DFT (PBE) predicts that Al2GaYN4 [P3m1, No. 156] (lattice parameters set to InGaAl2N4 values) (remark: without LO-TO splitting) has a maximum zone-center phonon frequency (no LO-TO splitting) of 819 1/cm. PET-OMat-S (machine-learned potential) predicts that Pd9Re [P-6m2, No. 187] (remark: without LO-TO splitting) has a maximum zone-center phonon frequency (no LO-TO splitting) of 216 1/cm. PBE+D3(BJ) predicts that In3GaSe3S [P3m1] (at 8 GPa) (remark: without LO-TO splitting) has a maximum zone-center phonon frequency (no LO-TO splitting) of 312 1/cm. PET-OMAD-S (machine-learned potential) gives W2CaSrS6 [P4/mmm, No. 123] (remark: without LO-TO splitting) a maximum zone-center phonon frequency (no LO-TO splitting) of 483 1/cm. DFT (PBEsol) predicts that an ultrathin sheet of niobium diselenide (biaxially strained in plane by +2.4%) (remark: without LO-TO splitting) has a maximum zone-center phonon frequency (no LO-TO splitting) of 277 1/cm. MACE-MPA-0+D3(BJ) (machine-learned potential) predicts that monoclinic NiP2 [C2/c] (remark: without LO-TO splitting) has a maximum zone-center phonon frequency (no LO-TO splitting) of 401 1/cm. WC predicts that GeTiO3 [Pm-3m] (remark: without LO-TO splitting) has a maximum zone-center phonon frequency (no LO-TO splitting) of 581 1/cm. DFT (PBEsol) gives wurtzite ZnO [P63mc] (-1.5% uniaxial strain along [11-20]) (remark: without LO-TO splitting) a maximum zone-center phonon frequency (no LO-TO splitting) of 534 1/cm. When unstrained ZnO (P63mc) is measured, the highest zone-centre phonon is 551.7 cm⁻¹ (single crystal, 10 K, inelastic neutron scattering).